First-principles data

PBEsol run on AgAlMo2O8 (space group P-3m1), at 1.5 GPa finished: lattice constant a = 5.543 Å, lattice constant c = 6.140 Å, density = 4.621 g/cm³, mean distance to the nearest neighbour = 1.828 Å, mean distance from the Ag site to its 6 nearest neighbours = 2.469 Å
GLLB-SC run on Ba₃MgNb₂O₉ (space group P3̄m1), 7.5 GPa finished: hole mass (harmonic mean over directions) = 1.340 m_e
GFN1-xTB (tight binding) run on Ga₂AlP₃ (space group I4̄m2), under biaxial strain of -0.75% in the (001) plane finished: lowest optical phonon at the zone centre (negative if imaginary) = 86.88 cm⁻¹
r2SCAN+D3(BJ)-ATM run on HfNF (space group F4̄3m) finished: mean electronic relative permittivity = 5.615
PBEsol run on YPb₃ (space group Pm3̄m) finished: volume = 27.6 Å³ per atom [experiment: volume 28.05 Å³/atom (diffraction)]
PET-MAD-S 1.6 (machine-learned potential) run on GaAlN₂ (space group Pm), under biaxial strain of -1.2% in the (010) plane finished: volume = 10.7 Å³ per atom
PBEsol run on SrAl₂TiO₆ (space group R32) (remark: doubtful: it includes the strain energy of another functional's geometry) finished: energy of formation = -2.89 eV per atom
LDA run on MoO3-II (space group P21/m) finished: energy of formation = -2.34 eV per atom [experiment: MoO3 (molybdite, Pnma): formation enthalpy -745.2 kJ/mol (298 K)]
PBE run on InN (space group P6̄m2) finished: density of states within about 0.2 eV of the Fermi level = 0.189 states/eV per atom, mean Fermi velocity = 4.011 10⁵ m/s, energy relative to the wurtzite structure = 576.2 meV/atom
PBE run on Cd₃ZnO₄ (space group Pm3̄m) finished: energy of formation = -1.02 eV per atom
r²SCAN run on arsenopyrite-type CoSb₂ finished: density of states within about 0.4 eV of the Fermi level = 0.230 states/eV per atom
LDA run on Nb₂C (space group P3̄m1) finished: energy of formation = -0.56 eV per atom [experiment: Nb2C (cph metal sublattice): formation enthalpy -195 kJ/mol (298 K)]
PBE+U run on Fe₃PO₄F₃ (space group R3) finished: volume = 17.5 Å³ per atom
CHGNet 0.3.0 (machine-learned potential) run on TiSiC2 (space group P63mc) (remark: without LO-TO splitting) finished: top optical phonon = 831 cm⁻¹
PBEsol run on CsCl-type LiAu (space group Pm-3m), +1.2% shear strain between [001] and [110] finished: mean distance to the nearest neighbour = 2.632 Å, shortest distance from Au to its first shell of neighbours = 2.632 Å, longest distance from Au to its first shell of neighbours = 2.662 Å
PBEsol+D3(BJ) run on H2CdO2 (space group P-3m1), -1.6% biaxial strain in the (0001) plane finished: mean electronic relative permittivity = 3.642, long-wavelength refractive index (mean over directions) = 1.908, birefringence (extraordinary less ordinary index) = -0.200 [experiment: unstrained H2CdO2 (P-3m1): refractive index 1.802 (at 589 nm, in the basal plane)]
PBEsol run on BiSb3Te6, sheet, +0.5% biaxial strain in its plane (remark: doubtful) finished: hole mass (harmonic mean over directions) = 0.612 m_e
PBEsol run on HfTaTe4, sheet finished: density of states within about 0.2 eV of the Fermi level = 0.496 states/eV per atom
PBE run on HfMoO₅ (space group Pmn2₁), 4 GPa finished: calculated smallest direct gap = 0.696 eV
LDA run on CoAl (space group Pmm2), started as Pmm2 (remark: doubtful: it includes the strain energy of another functional's geometry) finished: energy of formation = -0.30 eV per atom [experiment: CoAl (ξ): formation enthalpy -110 kJ/mol]
PBEsol0 run on GeSi3C3Sn (space group C2), +1.5% biaxial strain in the (001) plane finished: calculated smallest direct gap = 1.791 eV
PBE run on Sc₄O₃Se₃, 2D slab finished: ionization potential = 5.48 eV
PBE run on MgZn₃Se₄ (space group P3m1), under biaxial strain of +4.5% in the (0001) plane finished: lattice constant a = 4.275 Å, lattice constant c = 13.07 Å, density = 4.307 g/cm³, mean distance to the nearest neighbour = 2.512 Å, shortest distance from Se to its first shell of neighbours = 2.482 Å, longest distance from Se to its first shell of neighbours = 2.603 Å
PBE run on GeSi3 (space group P3m1), +3% biaxial strain in the (0001) plane (remark: without LO-TO splitting) finished: top optical phonon = 456 cm⁻¹ [experiment: Si0.75Ge0.25 (diamond-type random alloy, Fd-3m): highest zone-centre phonon 502 cm⁻¹ (film, 300 K, Raman scattering)]